| compound | space group | system | method | remark | result | measured |
|---|---|---|---|---|---|---|
| Zr2CO (0001) surface | R-3m | - | r2SCAN | - | WF 4.20 eV | - |
| TiMnCo | Imma | (001) surface | r2SCAN | - | γ_surf 2.50 J/m2 | - |
| Na2Zn11S12 | P-4m2 | - | r2SCAN | - | formation energy -1.01 eV/atom | - |
| TiO2 | P21/c | - | HSE06 | - | computed band gap 3.92 eV | TiO2 (anatase, I41/amd): band gap 3.2 eV |
| In2Ti2O7 | Fd-3m | (100) surface | r2SCAN | perhaps lowered by a distortion | γ_surf 1.07 J/m2 | - |
| In4SnBi2Te | P-42m | - | r2SCAN+rVV10 | - | formation energy -0.11 eV/atom | - |
| BAsSe3 (100) surface | P2_1/c | - | r2SCAN+rVV10 | - | γ_surf 0.11 J/m2 | - |
| Ir2As2TeSe (001) surface | P2_1 | - | r2SCAN+rVV10 | - | γ_surf 1.42 J/m2 | - |
| LaCu11Ga | C2/m | - | r2SCAN | - | volume 13.6 A^3/atom | - |
| CsInB2N2 | P-6m2 | - | r2SCAN+rVV10 | - | surface energy weighted by Wulff facet area fractions 0.25 J/m2; percentage area of the main crystallographic form in the equilibrium habit 84 %; equilibrium crystal shape (ECS) flatness 10.87; crystal elongation from the Wulff construction 1; particle sphericity from the Wulff construction 0.43 | - |
| Bi2GeTe4 | R-3m | - | r2SCAN+rVV10 | - | volume 32.5 A^3/atom | volume 29.61 Å³/atom (diffraction) |
| Mn2Rh4GaBi2 | Cmcm | - | r2SCAN | - | bulk modulus K 77 GPa | - |
| Rb3Hf2I7 | C2/c | - | r2SCAN+rVV10 | - | D_calc 5.28 g/cm^3; E_hull (compound itself excluded from the hull) 85 meV per atom; crystal binding energy relative to isolated atoms 3.41 eV/atom | - |
| La2CrO6 | C2/c | - | r2SCAN+U | - | modulus of rigidity 37 GPa; Young's modulus of elasticity 100 GPa | - |
| Li2Ga | P6/mmm | - | r2SCAN | - | volume 15.0 A^3/atom | Li2Ga (Cmcm): volume 15.83 Å³/atom (diffraction) |
| Zr3Ni | Pnma | - | r2SCAN | - | formation energy -0.20 eV/atom | - |
| ReIrGa5Si | C2/m | - | r2SCAN | - | modulus of rigidity 64 GPa; Young's modulus of elasticity 165 GPa | - |
| Dy2Ru2Sn (001) surface | Immm | - | r2SCAN | - | non-dissociative N2 adsorption energy with the r2SCAN functional -0.46 eV | - |
| Sr9Bi2Te6 | P-31m | - | r2SCAN+rVV10 | - | net spin moment 0.00 Bohr magnetons per atom | - |
| Ag6Si2O7 (silver pyrosilicate) | C2/m | - | HSE06 | - | computed band gap 1.46 eV | - |
| Pt2PbTe | P-6m2 | - | r2SCAN | - | bulk modulus K 118 GPa | - |
| TiNiAl2 | P4/mmm | - | r2SCAN+rVV10 | - | average vacancy-set energy 1.37 eV | - |
| LuScIn4O4 | R-3m | - | r2SCAN | - | formation energy -2.15 eV/atom | - |
| NaNdGa4Se8 | Fddd | - | r2SCAN+rVV10 | - | modulus of rigidity 24 GPa; Young's modulus of elasticity 59 GPa | - |